Computed values

[HSE06+D3] braunite (Mn7SiO12) (remark: D3 may have made this false): spin moment of Mn = 4.26 μB
[r2SCAN+rVV10, harmonic] monoclinic KPb2Cl5 in P2_1/c, No. 14 (remark: it relaxed far from the starting structure; without LO-TO splitting): highest zone-center phonon frequency = 221 cm-1
[r2SCANh] monoclinic NbS2Cl2 in C2/m, No. 12, on the r2SCAN+rVV10 structure: theoretical least direct gap = 2.31 eV
[PBE, under hydrostatic pressure] scheelite-type BaWO4: bulk modulus = 55 GPa; vs experiment: bulk modulus 57 GPa (scheelite, powder x-ray diffraction under pressure)
[DFT-PBEsol] orthorhombic EuGa2Se4 in Fddd, No. 70: volume = 25.2 Å³/atom; vs experiment: volume 26.18 Å³/atom (diffraction)
[BLYP] LiCa3OsO6 in R-3c: longitudinal speed of sound = 5.59 km/s, transverse speed of sound = 3.11 km/s, Debye temperature = 436 K
[QSGW with the vertex] orthorhombic KGaSnSe4 in I222, No. 23, on the r2SCAN+rVV10 structure: theoretical band gap = 3.44 eV; vs experiment: KGaSnSe4 (γ, cubic, Pa-3): band gap 2.1 eV
[BEEF-vdW] cubic CoPt3 in Pm-3m, No. 221: lattice constant a = 3.916 Å; vs experiment: a = 3.831 Å (Cu3Au (L1_2) type, ordered at 700 C)
[SCAN] β-MgMoO4: lattice constant a = 10.255 Å, lattice constant b = 9.239 Å, lattice constant c = 7.016 Å, cell angle β = 107.21 degrees
[HSE06+D3] tetragonal SrMg3SiN4 in I4_1/a, No. 88: theoretical least direct gap = 4.43 eV
[DFT-r2SCAN] BaSnS2 in P21/c: lattice constant a = 6.136 Å, lattice constant b = 12.378 Å, lattice constant c = 6.334 Å, cell angle β = 95.93 degrees; vs experiment: a = 6.092, b = 12.162, c = 6.246 Å (monoclinic, P21/c setting, powder XRD, on the paper's own axes)
[r2SCAN+rVV10] Ta2AlC MAX phase: bulk modulus = 212 GPa; vs experiment: bulk modulus 251 GPa (MAX phase)
[BEEF-vdW] orthorhombic ZrPt in Cmcm, No. 63: lattice constant a = 3.442 Å, lattice constant b = 10.449 Å, lattice constant c = 4.347 Å
[G0W0@r2SCAN, plus r2SCAN's shift by spin-orbit coupling] monoclinic Na2In2SiS6 in Cc, No. 9, on the r2SCAN structure: theoretical least direct gap = 4.17 eV; vs experiment: band gap 3.27 eV (monoclinic)
[DFT-PBE] orthorhombic Ag2VI3O11 in Pbca, No. 61: formation energy = -0.66 eV/atom
[r2SCANh] orthorhombic CrB (remark: in its own antiferromagnetic order): net magnetic moment = 0.00 μB/atom